Nb4B2PtSe in P-6m2, hexagonal by RPA@r²SCAN -> formation energy -0.64 eV/atom
Al2Rb2As2O in C2/m, monoclinic by PBEsol+D3(BJ) -> formation energy -1.14 eV/atom
CdInAgSiSe4 in I-4, tetragonal by PET-OMat-S (machine-learned potential) -> formation energy -0.26 eV/atom
LaInS2 in R-3m, rhombohedral by MACE-MPA-0 (machine-learned potential) -> formation energy -0.67 eV/atom
EuZnBi in P63/mmc by DFT-PBEsol -> formation energy -0.49 eV/atom
Sc4C in Cmce by DFT (r2SCAN) -> formation energy -0.27 eV/atom
T1-phase NbNaO3 by WC (remark: doubtful: it includes the strain energy of another functional's geometry) -> formation energy -2.58 eV/atom; vs experiment: NbNaO3 (orthorhombic perovskite, Pbcm): formation enthalpy = -1299 kJ/mol (powder, 298 K, oxide melt solution calorimetry with thermochemical cycle)
AlAu7 in P-1, triclinic by DFT-PBEsol -> formation energy -0.13 eV/atom
Zr5FeZn4 in P4/mmm by DFT (LDA) -> formation energy -0.30 eV/atom
Al2BiLuO6 in P4/mmm, tetragonal by SevenNet-l3i5 (machine-learned potential) -> formation energy -2.57 eV/atom
AlInMo4C2 in P-6m2, hexagonal by DFT-PBEsol -> formation energy -0.14 eV/atom
Al5NiCoRu3 in P4mm, tetragonal by r²SCAN+rVV10 -> formation energy -0.67 eV/atom